Calculated properties

Q: What does HISS give for NiGa (Cmcm, No. 63)?
A: The wavenumber of the lowest-lying optical phonon at the Brillouin zone centre (negative if imaginary) is 61.48 cm^-1.

Q: What does optB88-vdW give for LuCuS2 (P-421m) (remark: doubtful: the cell isn't fully relaxed)?
A: The V/N is 19.5 Å3/atom.
As measured, LuCuS2 (Pnma) has a volume of 20.06 Å³/atom (diffraction).

Task: estimate the HSE06 result for ZrAgAl (P-6m2, No. 187).
Answer: V/N 18.6 Å3/atom

Q: What does PBEsol give for Li2YScSeS3 (Pm, No. 6)?
A: The bulk modulus B is 53 GPa.

Task: estimate the PBEsol result for half-Heusler TiIrSb.
Answer: wavenumber of the lowest-lying optical phonon at the Brillouin zone centre (negative if imaginary) 194.6 cm^-1, mean high-frequency relative permittivity 18.02, long-wavelength index of refraction (isotropic average) 4.245 and extraordinary minus ordinary refractive index 0.000

Task: estimate the PBEsol result for Ba2CN2BrCl (Cm) (remark: doubtful).
Answer: directional harmonic mean hole mass ⟨1/mh*⟩⁻¹ 5.898 mₑ

Task: estimate the LDA result for ZrAgGa (P-6m2).
Answer: theoretical E_gap 0.00 eV

Task: estimate the r²SCAN result for Rb2NaZrOF5 (I4mm, No. 107) (remark: doubtful).
Answer: CBM effective mass 6.24 mₑ

Q: What does LDA (VWN) give for Au3In4 (Cmmm, No. 65)?
A: The mean density of states in a window of roughly ±0.2 eV centred on EF is 0.374 states/eV per atom.

Q: What does LDA give for PtPb (P63/mmc)?
A: The V/N is 21.4 Å3/atom.
Experiment gives PtPb (P63/mmc) a volume of 21.49 Å³/atom (diffraction).

Q: What does SevenNet-l3i5 (machine-learned potential) give for NaIBr2 (R-3m, No. 166) (remark: without LO-TO splitting)?
A: The ω_max(Γ) is 157 cm^-1.

Q: What does vdW-DF2 give for YPb2SbO6 (C2/m, No. 12) (remark: without LO-TO splitting)?
A: The ω_max(Γ) is 654 cm^-1.

Q: What does PBEsol give for ScRuZn2 (I4/mmm, No. 139) (constrained to the YRuZn2 lattice)?
A: The basal-plane ρλ is 11.12 10⁻¹⁶ Ω m² and the ρλ along the c-axis is 16.82 10⁻¹⁶ Ω m².

Task: estimate the MS1 result for MoNbAl2 (P4/mmm, No. 123).
Answer: E_f -0.20 eV per atom

Q: What does HISS give for wurtzite zinc oxide (-0.5% uniaxial strain parallel to [1-100]) (remark: without LO-TO splitting)?
A: The ω_max(Γ) is 578 cm^-1.
When ZnO (P63mc) is measured, the highest zone-centre phonon is 552 cm⁻¹ (the silent B1 mode, at 10 K, by inelastic neutron scattering, on a single crystal).

Q: What does BLYP give for 3R beta-CuCNS (uniaxial [11-20] strain of +2%, laterally clamped)?
A: The strain-induced change in total energy is 1.125 meV/atom and the uniaxial normal stress (compression negative) is 0.930 GPa.

Q: What does PBEsol+DMFT give for ZrTiSi (P4/nmm, No. 129)?
A: The max. long-lived d moment (PM state) is 0.291 μB, the largest instantaneous d-shell magnetic moment is 1.655 μB and the mass enhancement m*/m is 1.231.

Task: estimate the SCAN+rVV10 result for LaMg (Imma, No. 74).
Answer: mean density of states in a window of roughly ±0.2 eV centred on EF 0.838 states/eV per atom and average Fermi velocity 3.680 10⁵ m/s

Task: estimate the PET-OMAD-S (machine-learned potential) result for Sc6Ga2N (Fm-3m, No. 225).
Answer: Voigt–Reuss–Hill shear modulus 53.00 GPa, Young's modulus (Voigt–Reuss–Hill average) 130.3 GPa, elastic stiffness constant C11 139.7 GPa, elastic stiffness constant C12 50.29 GPa, elastic stiffness constant C44 59.39 GPa and polycrystalline Poisson's ratio ν (Hill average) 0.229

Q: What does LDA give for Sc2RhPd (Fm-3m, No. 225)?
A: The mean density of states in a window of roughly ±0.2 eV centred on EF is 0.554 states/eV per atom and the average Fermi velocity is 5.937 10⁵ m/s.

Task: estimate the HSE06 result for La2YMoO6 (P1, No. 1) (remark: not the ground state).
Answer: net magnetic moment μ 0.30 μ_B/atom

Task: estimate the HSE06+D3(BJ) result for AsSbSeTe2 (C2/m, No. 12).
Answer: E_f -0.11 eV per atom

Q: What does PBEsol give for CuAsS2 (Pnma, No. 62) (constrained to the CuSbS2 lattice)?
A: The theoretical direct gap Eg,dir is 0.252 eV.

Task: estimate the PBEsol result for MnRuPdAl (F-43m, No. 216) (remark: not the ground state).
Answer: θD from the mean sound velocity 461.3 K